Simulation summary

* trigonal Al2 Ni3 Si1 in #164: DFT (PBEsol) G 73 GPa, modulus of elasticity in tension 193 GPa
* orthorhombic Hg3 Ni1 in #69: DFT (r2SCAN) atomic volume 21.2 Å³ per atom
* Ti5Pt2AuC4 in P-3m1: DFT (r2SCAN) ΔEf -0.84 eV/atom
* cubic BSb: DFT (r2SCAN) net magnetization 0.00 Bohr magnetons per atom
* rhombohedral Al4 Ga1 Pd4 in #166: DFT (r2SCAN) G 64 GPa, modulus of elasticity in tension 168 GPa
* KTi5As6 in R-3m: DFT (r2SCAN) atomic volume 19.4 Å³ per atom
* orthorhombic Sb2 Ti1 in #58: r²SCAN+rVV10 atomic volume 22.0 Å³ per atom; vs measured: Sb2 Ti1 (I4/mcm): volume = 21.51 Å³/atom (293 K, diffraction)
* W7S30 in P1, (001) surface: r²SCAN+rVV10 semilocal IP 5.62 eV
* orthorhombic Hf1 O6 Ta1 Y1 in #19: hybrid DFT (HSE06) atomic volume 12.4 Å³ per atom
* tetragonal Au4 Hf2 In1 Zn1 in #123: DFT (r2SCAN) ΔEf -0.46 eV/atom
* orthorhombic Cs2 Pd3 Se4 in #69: DFT (r2SCAN) ΔEf -0.87 eV/atom
* hexagonal Mo1 S1 in #176: r²SCAN+D4 bulk modulus B 39 GPa
* orthorhombic Cu2GeSe3, (100) surface: DFT (r2SCAN) IP 5.14 eV
* FeNi2Zn in Fm-3m: DFT (r2SCAN) ΔEf -0.13 eV/atom
* CsSc16Hf12B6S24 in P2/m: r²SCAN+rVV10 flatness of the Wulff construction 4.31, relative area of the most exposed facet family in the Wulff construction 70 %, energy of formation of a 5 nm nanocrystal -1.681 eV/atom
* CsTa9W4GaBi4 in Pmmm, (001) surface: DFT (r2SCAN) E_surf 0.22 J m-2